compound & symmetry & system & method & remark & result & measured \\
\hline
GeS$_{4}$Sn$_{3}$ & Cm, No. 8 & - & LDA & - & computed E$_{g}$ (direct) 0.715 eV & Ge0.25Sn0.75S (Pnma): smallest direct gap = 1.31 eV (nanostructure, diffuse reflectance) \\
AuInSn & Cm, No. 8 & (001) plane strained biaxially by +3%, remaining dimensions unchanged & LDA & - & density of states within about 0.2 eV of the Fermi energy 0.346 states/eV per atom; strain energy E$_{s}$ 20.09 meV atom⁻¹; average in-plane stress (tensile positive) 4.599 GPa & - \\
BiO$_{2}$Rb & R$\bar{3}$m, No. 166 & - & MACE-MPA-0 (machine-learned potential) & - & incompressibility 65 GPa & - \\
Al3Ga2P4As & R3m & - & PBE+D3(BJ) & - & computed E$_{g}$ (direct) 1.334 eV & - \\
Se$_{3}$TeV$_{2}$ & - & 2D slab, biaxially strained in plane by -2.4% & PBEsol & - & computed band-gap energy 0.00 eV & - \\
B$_{3}$CoNi$_{2}$ & C2/m, No. 12 & - & PET-OMat-S (machine-learned potential) & - & Debye temperature from elastic wave velocities 666.7 K & - \\
CO$_{4}$Si & Cmmm, No. 65 & - & GW (G₀W₀@PBE) & - & computed E$_{g}$ (direct) 4.112 eV & - \\
Ta2RuN3 & P-6 & on the lattice of Ta2NbN3 & revPBE & - & density of states within about 0.2 eV of the Fermi energy 0.721 states/eV per atom & - \\
Ge$_{4}$Pb$_{2}$SiSn & Amm2, No. 38 & (010) plane strained biaxially by +1.5%, remaining dimensions unchanged & LDA & doubtful: the average over energy may be far from the value at the Fermi level itself, and can even change the other way & density of states within about 0.2 eV of the Fermi energy 0.072 states/eV per atom & - \\
GeSi$_{2}$Sn & R3m, No. 160 & - & GFN1-xTB (tight binding) & - & mean atomic volume 24.6 A^3/atom & - \\
pyrite-type MgTe$_{2}$ & - & (111) plane strained biaxially by +1.5% & HSE06@PBE & - & computed band-gap energy 1.82 eV & - \\
Cu$_{3}$Rh & Cmmm, No. 65 & (001) plane strained biaxially by +1.5%, remaining dimensions unchanged & PET-OMAD-S (machine-learned potential) & - & strain energy E$_{s}$ 6.378 meV atom⁻¹; average in-plane stress (tensile positive) 5.551 GPa & - \\